When Al3ZnNi4 in Pmmm, #47 is calculated with DFT-r2SCAN, the volume is 12 Å^3/atom.

When TaNb2O6 in P42/mnm is calculated with DFT-r2SCAN, the volume is 12 Å^3/atom.

We ran DFT-r2SCAN on Sc3CO2 in C2/m, #12 and found that its volume is 12 Å^3/atom.

We ran r²SCAN+rVV10 on vacancy-ordered double perovskite Cs2TeBr6 and found that its volume is 36 Å^3/atom. Experimentally, it has a volume of 35.85 Å³/atom (diffraction).

When Ti4VN4 in I4/m is calculated with DFT-r2SCAN, the volume is 10 Å^3/atom.

When WHfSi in Pnma, #62 is calculated with DFT-r2SCAN, the volume is 16 Å^3/atom.

We ran OFR2 on Ru2Mo in C2/m, #12 and found that its volume is 14 Å^3/atom.

We ran DFT-r2SCAN on Mn6Co6Ga3Ge in R3m and found that its volume is 12 Å^3/atom.

We ran DFT-r2SCAN on GaCu2Ni3 in Cmmm, #65 and found that its volume is 11 Å^3/atom.

We ran r²SCAN+rVV10 on SnS2 in R-3m and found that its volume is 23 Å^3/atom.

When ZrV3O9 in C2 is calculated with r²SCAN+U, the volume is 14 Å^3/atom.

We ran r²SCAN+rVV10 on wurtzite MgTe in P63mc and found that its volume is 33 Å^3/atom. Experimentally, it has a volume of 33.00 Å³/atom (diffraction).

We ran DFT-r2SCAN on In3O4 in Fd-3m, #227 and found that its volume is 14 Å^3/atom.

We ran DFT-HSE06 on Ca3Ga2O6 in P21/c and found that its volume is 14 Å^3/atom.

We ran DFT-PBEsol on GdZnGaGe2 in P3m1 and found that its volume is 20 Å^3/atom.

When SrMg5Bi4 in P-3m1 is calculated with r²SCAN+rVV10, the volume is 30 Å^3/atom.

When Ti3SiN in Cmcm, #63 is calculated with DFT-r2SCAN, the volume is 13 Å^3/atom.

We ran DFT-r2SCAN on Zn2Sr in Imma, #74 and found that its volume is 23 Å^3/atom. As measured, it has a volume of 24.28 Å³/atom (diffraction).

We ran r²SCAN+rVV10 on ordered GeSe0.5S0.5 in P-1, #2 and found that its volume is 22 Å^3/atom.

When Ru3YB2 in P6/mmm, #191 is calculated with DFT-r2SCAN, the volume is 13 Å^3/atom. Experiment gives it a volume of 13.13 Å³/atom (diffraction).

When Ni4Cs7F15 in P21/c, #14 is calculated with r²SCAN+U, the volume is 19 Å^3/atom.

We ran DFT-r2SCAN on ordered ZnTe0.2Se0.8 in I-4m2, #119 and found that its volume is 24 Å^3/atom.

When ScNi2SbO6 in R3, #146 is calculated with DFT-r2SCAN, the volume is 11 Å^3/atom.

We ran DFT-r2SCAN on Y3O in R-3c, #167 and found that its volume is 23 Å^3/atom.

When Ga2Co5Mn in P4/mmm, #123 is calculated with DFT-r2SCAN, the volume is 12 Å^3/atom.

We ran DFT-HSE06 on ordered In0.5Al0.5Sb in P-4m2, #115 and found that its volume is 32 Å^3/atom.

When Sc3ZnC in Pm-3m is calculated with DFT-r2SCAN, the volume is 18 Å^3/atom.

We ran DFT-r2SCAN on Ni5Co2 in C2/m, #12 and found that its volume is 11 Å^3/atom.

When K3NS2O6·H2O in P-1 is calculated with DFT-r2SCAN, the volume is 14 Å^3/atom. Experimentally, K3NS2O6·H2O (P-1) has a volume of 14.07 Å³/atom (diffraction).

When MgKBr3 in P63/mmc, #194 is calculated with r²SCAN+rVV10, the volume is 30 Å^3/atom.

When Ca2RuIrO6 in P21/c is calculated with DFT-r2SCAN, the volume is 11 Å^3/atom.

When CoN in F-43m, #216 is calculated with DFT-r2SCAN, the volume is 10 Å^3/atom.